DFT results

Formula & Symmetry & System & Theory & Remark & Result & experimental value \\
\hline
InO(OH) & Pmn21 & - & r2SCAN+rVV10 & - & volume 9.9 Å³ per atom & volume = 9.80 Å³/atom (diffraction) \\
B1 CaS & - & - & DD-r2SCANH & - & calculated band gap 4.17 eV & band gap = 4.43 eV (roughly, an indirect gap between Γ and X, at an unstated temperature) \\
Ga₂BaSiS₆ & P1, No. 1 & - & DFT-r2SCAN & - & volume 23.3 Å³ per atom & - \\
Gd4Ga2O9 & P21/c & - & DFT-r2SCAN & - & density 6.98 g/cm³; energy above competing phases 27 meV/atom; cohesive energy 6.35 eV/atom & - \\
pyrite-type PtAs₂ & - & - & DFT-HSE06 & - & calculated band gap 0.70 eV & band gap = 0.8 eV (polycrystal, thermal gap, approximate, sintered sample, from 700-1000 K data, resistivity vs temperature) \\
Zr₃Mg₂N₅ & I4/mmm, No. 139 & - & r2SCAN+rVV10 & - & density 5.70 g/cm³; energy above competing phases 21 meV/atom; cohesive energy 6.29 eV/atom; states at Fermi level 0.12 per eV per atom & - \\
SiSe & Cmc2₁, No. 36 & - & DFT-r2SCAN & - & electronic permittivity by r2SCAN 7.59 & - \\
Sn₃CuTa₂Hf₃ & P6₃/mcm, No. 193 & spin-orbit: if heavy & the Boltzmann equation for a metal (on r2SCAN's electron-phonon coupling, with PBEsol's spin-orbit correction) & - & phonon-limited resistivity at 300 K 106.70 μΩ cm; phonon-limited resistivity at 300 K along the best direction in r2SCAN, with any correction for spin-orbit coupling 54.92 μΩ cm; ratio of the highest to the lowest resistivity by direction in r2SCAN, with any correction for spin-orbit coupling 3.67; mean free path of electrons at 300 K 2.8 nm; Drude lifetime of the electrons at 300 K in r2SCAN, with any correction for spin-orbit coupling 7.5 fs; resistivity at 300 K of a square wire 8 nm wide in r2SCAN, with any correction for spin-orbit coupling 66.9 μΩ cm & - \\
Cd₂AsI & P3m1, No. 156 & - & DFT-HSE06 & - & calculated least direct gap 0.53 eV; calculated band gap with spin-orbit coupling 0.42 eV & - \\
VDy₂LiO₆ & Pm, No. 6 & - & DFT-r2SCAN & - & density 6.28 g/cm³; energy above competing phases 152 meV/atom & - \\
FeMnB₆ & P-6m2, No. 187 & double counting: fixed, bands: r2scan, kelvin: 600, wavelength: 5000 & r2SCAN+DMFT at 600 K with a fixed double counting, paramagnetic, from the conductivity under 0.5 eV & - & plasma energy of the conductivity under 0.5 eV by DMFT 4.13 eV & - \\
AlMnCaF₇ & P2/m, No. 10 & - & r2SCAN+U & - & magnetic moment 0.00 μB per atom & - \\
TaNS & R-3m & - & DFT-HSE06 & - & calculated band gap 1.56 eV & - \\
Pb8NiSi6O21 & R-3c & temperature: 300 & Boltzmann equation in r2SCAN & - & mean width of the phonons, as a share of their frequency, in r2SCAN at 300 K 6.2 %; share of the lattice thermal conductivity that is tunnelling between modes in r2SCAN at 300 K 54 % & - \\
Hf₂CO₂ & P-3m1, No. 164 & carriers: both & a model fitted to full electron-phonon transport (PBEsol, on bands fitted to HSE06's, with spin-orbit coupling) & - & best power factor with holes, as a mean over directions, by a model fitted to full matrix elements 22 μW/(cm K²) & - \\
TaInS₂ & P-6m2, No. 187 & - & DFT-r2SCAN & - & magnetic moment 0.00 μB per atom & - \\
GeWO₄ & Pna2₁, No. 33 & - & r2SCANh, of the electrons alone, at long wavelengths & - & refractive index 2.381; birefringence 0.195 & - \\
CuAc₂O₄ & I4/mmm, No. 139 & - & r2SCAN+U & - & shear modulus 59 GPa; Young's modulus 152 GPa & - \\
Ti3Nb2Al & P-3m1 & - & DFT-r2SCAN & the magnetic order is undecided & largest atomic moment 0.78 μB; magnetisation 0.00 T; size of the spin polarisation at Fermi level 0.00 %; lead of parallel spins over the best other order -4 meV per magnetic atom & - \\
Cr₄CN₃ & P-6m2, No. 187 & - & DFT-r2SCAN & - & calculated band gap 0.00 eV & - \\
ZnBe₂As₂ & P-42₁m, No. 113 & - & r2SCANh & - & formation energy -0.21 eV per atom & - \\
Ca & I4/mmm, No. 139 & - & DFT-r2SCAN & - & phonon-limited resistivity at 300 K along the best direction in r2SCAN 9.04 μΩ cm; product of density and phonon-limited resistivity at 300 K 14.0 μΩ cm g/cm³ & - \\
Mg₂SiO₄ & Cmc2₁, No. 36 & - & DFT-r2SCAN & - & magnetic moment 0.00 μB per atom & - \\
NiAs₂O₄(110) surface & P4₂/mbc, No. 135 & - & r2SCAN+U & - & surface energy 0.36 J/m² & - \\